PtZn<sub>2</sub> (No. 139) was studied in r²SCAN, where its electronic density of states near the Fermi level (within about 0.2 eV) equals 0.368 states/eV per atom, its Fermi velocity averaged over the Fermi surface equals 7.198 10⁵ m/s, its free-carrier plasma energy averaged over all directions equals 7.166 eV, its unscreened plasma energy in the basal plane equals 6.288 eV, its unscreened plasma frequency along c equals 8.659 eV and its direction-averaged ρλ equals 9.384 10⁻¹⁶ Ω m².

Within r²SCAN, TaAl (No. 65) (remark: without LO-TO splitting) is found to have an ω<sub>max</sub>(Γ) of 312 cm^-1.

GaAl3N4 (P-4m2) was studied in ωB97X, where its computed minimum direct band gap equals 9.761 eV. In experiments on Al0.75Ga0.25N (alloy, wurtzite, P63mc), the band gap is 5.25 eV (film, 300 K, deep-UV photoluminescence).

GaTaSe<sub>4</sub> (No. 13) (at the lattice parameters of InTaSe<sub>4</sub>) was studied in HSE, where its computed minimum direct band gap equals 1.154 eV.

HfTiZn (No. 129) was studied in GGA-PBEsol, where its average volume per atom equals 17.4 Å^3/atom.

TiSiC<sub>2</sub> (No. 160) was studied in GGA-PBEsol, where its average volume per atom equals 11.6 Å^3/atom.

Ba<sub>2</sub>Cu<sub>2</sub>In (No. 71) was studied in GGA-PBEsol (remark: doubtful), where its lattice parameter c equals 9.794 Å and its mean nearest-neighbour distance equals 2.928 Å.

Pt3Ag2Cu (P-3m1) (+1% uniaxial strain along [11-20]) was studied in EAM (force field), where its lowest zone-centre optic mode frequency (negative when imaginary) equals 34.16 cm^-1.

SrMgCu2Zn2 (P-3m1) was studied in GGA-PBEsol, where its B<sub>0</sub> equals 59 GPa.

Within GGA-PBEsol, Pb3Zn2HgTe6 (C2/m) (on the lattice of Pb3Sn2HgTe6) (remark: without LO-TO splitting) is found to have an ω<sub>max</sub>(Γ) of 170 cm^-1.

Ti<sub>2</sub>Co (No. 139) (P = 4 GPa) was studied in PBEsol+DMFT, where its maximum PM-phase persistent d-shell moment equals 0.308 Bohr magnetons, its largest instantaneous d-electron local moment equals 1.650 Bohr magnetons and its mass enhancement factor equals 1.406.

Within GGA-PBEsol, Ti3Ni2Ga (P4/mmm) is found to have a B<sub>0</sub> of 150 GPa.

BaSrPdGa (No. 160) was studied in HSE, where its lowest zone-centre optic mode frequency (negative when imaginary) equals 50.35 cm^-1.

Within HSE, Pt<sub>3</sub>Si (No. 140) is found to have a ΔH<sub>f</sub> of -0.63 eV per atom. As measured, Pt3Si (phase not stated) has a formation enthalpy of -211 kJ/mol (298 K).

MgPtCuIn (F-43m) was studied in optPBE-vdW, where its computed VBM–CBM gap equals 0.00 eV.

TiCs2I2Br4 (I4/mmm, no. 139) was studied in GGA-PBEsol, where its average volume per atom equals 35.9 Å^3/atom.

VAsO<sub>5</sub> (No. 129) was studied in MN12-SX, where its computed minimum direct band gap equals 4.095 eV.

Within GGA-PBEsol, Ba3CaTe4 (Cmmm) (+2% biaxial strain in the (001) plane) is found to have a computed minimum direct band gap of 1.377 eV.

Within r²SCAN, α-B (No. 166) (ε<sub>biax</sub> = -2.4% in the (0001) plane) is found to have an average volume per atom of 6.9 Å^3/atom. In experiments on unstrained B (R-3m), the volume is 7.32 Å³/atom (diffraction).

B2 NiAl (shear strain of +3% between the [110] and [001] directions) was studied in r²SCAN, where its mean nearest-neighbour distance equals 2.444 Å, its minimum first-shell distance around Ni equals 2.444 Å and its maximum first-shell Ni–neighbour separation r<sub>max</sub> equals 2.514 Å.

YLuInF<sub>7</sub> (No. 38) was studied in GGA-PBEsol, where its hole effective mass (harmonic mean over directions) equals 3.853 m₀.

δ′-NbN (No. 194) was studied in GGA-PBEsol, where its electronic density of states near the Fermi level (within about 0.4 eV) equals 0.218 states/eV per atom, its free-carrier plasma energy averaged over all directions equals 3.477 eV, its unscreened plasma energy in the basal plane equals 3.239 eV, its unscreened plasma frequency along c equals 3.909 eV, its direction-averaged ρλ equals 20.70 10⁻¹⁶ Ω m² and its basal-plane ρλ equals 24.17 10⁻¹⁶ Ω m². Experiment gives NbN (Fm-3m) a plasma energy of 9.15 eV (film, Drude-Lorentz fit to a published dielectric function) and a plasma energy of 7.17 eV (film, 295 K, Drude-Lorentz fit to published optical spectra).

Ta<sub>2</sub>MnFeRu<sub>4</sub> (No. 139) was studied in HSE, where its average volume per atom equals 14.6 Å^3/atom.

ScZrN (No. 187) (under biaxial strain of +1.5% in the (11-20) plane, other dimensions fixed) was studied in GGA-PBEsol, where its electronic density of states near the Fermi level (within about 0.2 eV) equals 0.376 states/eV per atom, its strain energy per atom equals 6.314 meV per atom and its average in-plane normal stress (+ tensile, − compressive) equals 4.240 GPa.